First-principles data

Experiment gives BN (hexagonal (h-BN), P63/mmc) a smallest direct gap of 6.45 eV (film, doped, 300 K, photocurrent excitation spectroscopy). h-BN (space group P63/mmc) (+1.2% biaxial strain in the (0001) plane) was studied in HSE06@PBE, where its theoretical smallest valence-to-conduction band gap at the same k-point equals 4.743 eV.
Within PBE0, double perovskite LiO6ReSr2 (space group Fm-3m, No. 225) (+3% uniaxial strain along [111]) is found to have a theoretical smallest valence-to-conduction band gap at the same k-point of 3.901 eV.